First-principles data

DFT-PBEsol gives cubic Ag3PO4 (silver(I) phosphate) [P-43n, #218] (+0.75% biaxial strain in the (001) plane) a volume per atom of 13.4 Å^3/atom. Experiment gives unstrained Ag3PO4 (P-43n) a volume of 13.68 Å³/atom (diffraction).

DFT-PBEsol predicts that trigonal Hg3ZnS2Te2 [P3m1, #156] (+2.4% biaxial strain in the (0001) plane) has a volume per atom of 29.1 Å^3/atom.

r²SCAN+rVV10 predicts that tetragonal LaCu2Ga2 [P4/nmm, #129] has a volume per atom of 18.1 Å^3/atom.

DFT (r2SCAN) gives MgPd5AlGa [I4mm] a volume per atom of 14.8 Å^3/atom.

DFT-PBEsol gives trigonal Nb3Si5C8 [P3m1, #156] (at 6 GPa) a volume per atom of 11.4 Å^3/atom.

DFT (r2SCAN) predicts that monoclinic HfAl2F8 [C2/m, #12] (+2% biaxial strain in the (010) plane) has a volume per atom of 13.6 Å^3/atom.

DFT-PBEsol predicts that monoclinic RuCo4Ni3 [C2/m, #12] has a volume per atom of 10.8 Å^3/atom.

hybrid DFT (HSE06) gives orthorhombic Ir2BC3 [Fmm2, #42] a volume per atom of 8.8 Å^3/atom.

PET-MAD-S 1.6 (machine-learned potential) gives rhombohedral B5AlN4P2 [R3, #146] (-1% biaxial strain in the (0001) plane) a volume per atom of 8.8 Å^3/atom.

DFT-PBEsol predicts that tetragonal PdIn2F5 [P4/mmm, #123] has a volume per atom of 18.3 Å^3/atom.

DFT-PBEsol gives rock-salt barium sulphide (+0.8% biaxial strain in the (111) plane) a volume per atom of 32.2 Å^3/atom. Experiment gives unstrained BaS (Fm-3m) a volume of 32.58 Å³/atom (diffraction).

MACE-MPA-0 (machine-learned potential) predicts that BaCa2Sn4 [Immm] has a volume per atom of 32.9 Å^3/atom.

optB88-vdW gives orthorhombic TaSe2 (tantalum(IV) selenide) [Fmm2, #42] (+1% biaxial strain in the (010) plane) a volume per atom of 23.6 Å^3/atom. In the lab, unstrained TaSe2 (P63/mmc) shows a volume of 21.67 Å³/atom (diffraction).

DFT-PBEsol gives scheelite-type cerium orthovanadate a volume per atom of 12.4 Å^3/atom. Experiment gives CeVO4 (I41/amd) a volume of 14.83 Å³/atom (diffraction).

PET-OMAD-S (machine-learned potential) predicts that SiO2 [Ia-3d] (-1.5% biaxial strain in the (111) plane) has a volume per atom of 17.1 Å^3/atom. Measurements on unstrained SiO2 (P3121) find a volume of 12.62 Å³/atom (diffraction).

r²SCAN+rVV10 gives trigonal NbV2S5Se [P3m1, #156] a volume per atom of 18.6 Å^3/atom.